According to HSEsol, Reuss's bound, as under hydrostatic pressure, alpha-quartz-type GaAsO4 (space group P3121) has a bulk modulus B of 33 GPa.

In experiments on BaCrO4 (Pnma), a = 9.103, b = 5.526, c = 7.337 Å (diffraction, on the paper's own axes). According to PBE+U, BaCrO4 (space group Pnma) has a lattice constant a of 9.129 Å, a b-axis length of 5.683 Å and a lattice parameter c of 7.419 Å.

At the AM05 level, PrNi5 (space group P6/mmm, No. 191) (remark: 4f moments left out) shows a Ni spin moment of 0.33 μB.

Measurements on Sb2O3 (orthorhombic, Pccn) find an optical gap of 3.3 eV. According to r2SCANh, senarmontite (antimony trioxide) has a theoretical smallest direct band-gap energy Eg,dir of 4.52 eV.

At the optB88-vdW level, LaNi12B6 (space group Cmc21, No. 36) shows a Ni spin moment of 0.00 μB.

According to DFT-PBEsol, TaMn2 (space group P63/mmc, No. 194) has a Ta spin moment of 0.01 μB and a Mn spin moment of 0.63 μB.

In the lab, Mg2Pb (Fm-3m) shows a Debye temperature of 274 K. According to HSEsol, antifluorite magnesium plumbide has a Debye temperature θD of 271 K.

In experiments on Cu2Sb (P4/nmm), the volume is 16.28 Å³/atom (diffraction). According to BEEF-vdW, cuprostibite (dicopper antimonide) has a cell volume per atom of 17.2 Å3/atom.

At the revPBE+D3 level, perite PbBiO2Cl shows a formation energy from the elements of -1.32 eV per atom.

In the lab, LiH (Fm-3m) shows a = 4.1 Å. At the r2SCAN+rVV10 level, LiH (lithium hydride) (space group Fm-3m, No. 225) shows a lattice constant a of 3.998 Å.

According to r2SCAN+D3, orthorhombic chromium monoboride has a Cr spin moment of 0.53 μB.

At the r2SCAN0 level, anosovite-type tantalum(V) nitride shows a theoretical E_gap of 3.23 eV.